Calculated properties

crystal  symmetry  case  theory  result  lab value
orthorhombic MgCu2SiS4  Pmn21  -0.75% biaxial strain in the (100) plane  HSE  average volume per atom 19 Å^3/atom  unstrained MgCu2SiS4 (Pmn21): volume 18.83 Å³/atom (293 K, diffraction)
trigonal cadmium titanium nitride (CdTiN2)  P3m1  -  GGA-PBEsol  computed Eg^dir 0.679 eV  -
tetragonal copper aluminum telluride (CuAlTe2)  I-42d  -1.5% uniaxial strain along [001]  B3LYP  computed Eg^dir 2.523 eV  unstrained CuAlTe2 (chalcopyrite, I-42d): band gap 2.06 eV (300 K)
triclinic Cd2NiC10N4O8H14Cl4  P-1  -  HSE  mass density 2.248 g cm⁻³; mean nearest-neighbour distance 1.311 Å; cell length a 6.651 Å; length of lattice vector b 8.248 Å; unit-cell edge length c 10.60 Å; average of the 4 shortest interatomic distances from the Ni site 2.062 Å  -
orthorhombic zirconium cadmium nitride (Zr2CdN)  Cmcm  -  GGA-PBEsol  bulk modulus B0 137 GPa  -
Hf2MnTe4  C2/m  -  SevenNet-l3i5 (machine-learned potential)  bulk modulus B0 43 GPa  -
Nb2MoReSe8  P3m1  -  HSE  near-Fermi-level density of states (DOS, window half-width ≈ 0.4 eV) 0.424 states/eV per atom  -
monoclinic hafnium niobium cobalt silicide (HfNbCoSi2)  C2/m  -1.5% biaxial strain in the (010) plane  HSE  near-Fermi-level density of states (DOS, window half-width ≈ 0.2 eV) 0.346 states/eV per atom; ΔE vs. the undeformed cell 7.031 meV/atom; average of the two in-plane principal stresses (tension taken as positive) -5.409 GPa  -
CsGeTaS5  P-1  at 3 GPa  GGA-PBEsol  mh* (harmonic average over directions) 0.461 m₀  -
orthorhombic LaZn2GaAl intermetallic  Imm2  at 4 GPa  r²SCAN  computed VBM–CBM gap 0.0 eV  -
tetragonal TiTa2Mo5 intermetallic  I4/mmm  -  PBEsol+SOC  computed VBM–CBM gap 0.0 eV  -
triclinic Ga2Al2PSb3  P1  -  r²SCAN  average volume per atom 27 Å^3/atom  -